{"compound": "zabuyelite (Li2CO3)", "space_group": "C2/c", "method": "SevenNet-0 (machine-learned potential)", "mean atomic volume [Å3/atom]": 10, "measured": "volume = 9.73 Å³/atom (diffraction)"}
{"compound": "GaP", "method": "LAK", "mean atomic volume [Å3/atom]": 21, "measured": "volume = 20.24 Å³/atom (diffraction)"}
{"compound": "InI", "space_group": "F-43m", "method": "SCAN", "mean atomic volume [Å3/atom]": 60, "measured": "InI (Cmcm): volume = 37.35 Å³/atom (diffraction)"}
{"compound": "ordered GaAs0.5Sb0.5", "space_group": "Pmm2", "system": "-2.4% biaxial strain in the (100) plane", "method": "MACE-MPA-0 (machine-learned potential)", "mean atomic volume [Å3/atom]": 26}
{"compound": "B1 AgCl", "system": "-0.8% uniaxial strain along [001]", "method": "GFN1-xTB (tight binding)", "mean atomic volume [Å3/atom]": 22, "measured": "unstrained AgCl (Fm-3m): volume = 21.33 Å³/atom (diffraction)"}
{"compound": "GaAl5As6", "space_group": "Cm", "system": "-1% uniaxial strain along [100]", "method": "GFN1-xTB (tight binding)", "mean atomic volume [Å3/atom]": 22}
{"compound": "Si2CN4", "space_group": "Aea2", "method": "DFT (PBEsol)", "mean atomic volume [Å3/atom]": 13}
{"compound": "fcc Ti", "method": "EAM (force field)", "mean atomic volume [Å3/atom]": 18, "measured": "Ti (P63/mmc): volume = 17.66 Å³/atom (diffraction)"}
{"compound": "LiCuInS3", "space_group": "Imm2", "system": "at 6 GPa", "method": "DFT (PBEsol)", "mean atomic volume [Å3/atom]": 17}
{"compound": "Ca2HfPbO6", "space_group": "P4/mmm", "method": "DFT (PBEsol)", "mean atomic volume [Å3/atom]": 14}
{"compound": "LuAg2", "space_group": "I4/mmm", "method": "DFT (PBE)", "mean atomic volume [Å3/atom]": 21}
{"compound": "ordered GaTe0.5Se0.5", "space_group": "P3m1", "method": "DFT-LDA", "mean atomic volume [Å3/atom]": 26}